{"formula": "GaBBi2", "sg": "P3m1", "xc": "PBE", "volume per atom [Å^3/atom]": 27.0}
{"formula": "NbTaTiC3", "sg": "I4mm", "xc": "PBE", "volume per atom [Å^3/atom]": 10.9}
{"formula": "Sn2Pd2Mg", "sg": "P4/nmm", "xc": "SevenNet-0 (machine-learned potential)", "volume per atom [Å^3/atom]": 21.3}
{"formula": "LaTl2", "sg": "P63/mmc", "xc": "PBE+D3(BJ)", "volume per atom [Å^3/atom]": 29.0}
{"formula": "PdRuGe", "sg": "P4/nmm", "xc": "PBE", "volume per atom [Å^3/atom]": 15.6}
{"formula": "CoF3", "sg": "R-3c", "xc": "PBE", "volume per atom [Å^3/atom]": 12.2, "lab value": "volume = 12.09 Å³/atom (diffraction)"}
{"formula": "GeSi6C7", "sg": "R3m", "case": "-0.5% uniaxial strain along [11-20]", "xc": "PBE", "volume per atom [Å^3/atom]": 10.7}
{"formula": "NbWTi2O8", "sg": "Pm", "case": "+1.2% biaxial strain in the (100) plane", "xc": "PET-OMat-S (machine-learned potential)", "volume per atom [Å^3/atom]": 11.6}